[HSE06] Li3CaMg2N3 [P63/mmc]: calculated minimum direct band gap = 3.31 eV
[HSE06] Na2Ni3O6 [C2/m]: calculated minimum direct band gap = 2.19 eV, mass density = 4.64 g/cm3
[HSE06] BaCaBe4N4 [P4/nbm]: calculated minimum direct band gap = 2.78 eV
[HSE06] ZrNI [P-3m1]: calculated minimum direct band gap = 2.74 eV
[HSE06] NaMgN [Pbcm, No. 57]: calculated minimum direct band gap = 1.68 eV
[HSE06] lithium sulfide (Li2S) [P-62m, No. 189]: calculated minimum direct band gap = 4.57 eV, mass density = 1.81 g/cm3, decomposition energy ΔEd (compound minus competing phases) = 71 meV/atom; vs experiment: Li2S (Fm-3m): density = 1.66 g/cm³
[HSE06] Ca2CdTeO6 [P2_1/c, No. 14]: calculated minimum direct band gap = 3.77 eV; vs experiment: band gap = 3.9 eV (powder, diffuse reflectance)
[r2SCAN] rubidium hexafluorophosphate (RbPF6) [Pa-3, No. 205]: calculated minimum direct band gap = 8.69 eV
[HSE06] TlAg2BS3 [Pmmn]: calculated minimum direct band gap = 2.51 eV
[r2SCAN+rVV10] BaSi2O2N2 [Cmc21]: calculated minimum direct band gap = 3.55 eV
[r2SCANh] Ba3YbTa2O9 [P-3m1, No. 164], no spin: calculated minimum direct band gap = 0.53 eV, mass density = 8.23 g/cm3
[HSE06] rubidium lead bromide (RbPbBr3) [R-3, No. 148]: calculated minimum direct band gap = 4.40 eV